Crystal, Space group, Theory, Remark, B_0 [GPa], experiment
cuprite (Cu2O), -, PBE+U, -, 100, bulk modulus = 114.4 GPa (cubic cuprite-type)
MgZn2Si3N6, Cm, PBE+D3(BJ), -, 172, -
LuGe2NbO8, No. 119, DFT (PBE), -, 181, -
NaGeSiN3, No. 8, PET-OMAD-S (machine-learned potential), -, 164, -
Sn4HfGe3N8, Pm, PET-OMat-S (machine-learned potential), -, 89, -
TiSn2S3Se3, No. 156, DFT-LDA, -, 41, -
Rh3CoNi2, No. 155, SevenNet-0 (machine-learned potential), -, 206, -
SrPbO3, No. 74, SevenNet-0 (machine-learned potential), -, 102, -
MoSeTe, No. 187, DFT-LDA, -, 49, -
Mg8Si3Ge, No. 221, DFT (PBE), -, 54, -
SnSiGe2, No. 115, DFT-LDA, -, 69, -
Li2AlInSe4, No. 82, PET-OMAD-S (machine-learned potential), -, 36, -
Pb2SnSe2Te, I4/mmm, MACE-MPA-0 (machine-learned potential), -, 40, -
MgGeAsP, No. 24, SevenNet-0 (machine-learned potential), -, 56, -
MgAg, No. 166, EAM (force field), doubtful: it relaxed to a cell whose proportions differ from the given one's by over 8%, 64, "MgAg (beta', Pm-3m): bulk modulus = 65.5 GPa (single crystal, 300 K, from single-crystal elastic constants)"
InGa3Al2As2Sb4, No. 8, MACE-MPA-0 (machine-learned potential), -, 52, -
ZnCd3S4, No. 215, PET-OMat-S (machine-learned potential), -, 57, -
Mg4ZnCdO6, No. 6, r2SCAN meta-GGA, -, 165, -
CdHg5SeS5, No. 6, Stillinger-Weber (force field), -, 65, -
In2Ga2SSe3, No. 8, PET-OMAD-S+D3(BJ) (machine-learned potential), -, 37, -
HfWO4, P21, PET-MAD-S 1.6 (machine-learned potential), -, 202, -
Ta3NbN4, Pm, DFT (PBE), -, 219, -
Co4C, No. 221, PET-OMat-S (machine-learned potential), -, 216, -
ZrSn3S8, No. 10, PET-OMat-S+D3(BJ) (machine-learned potential), -, 39, -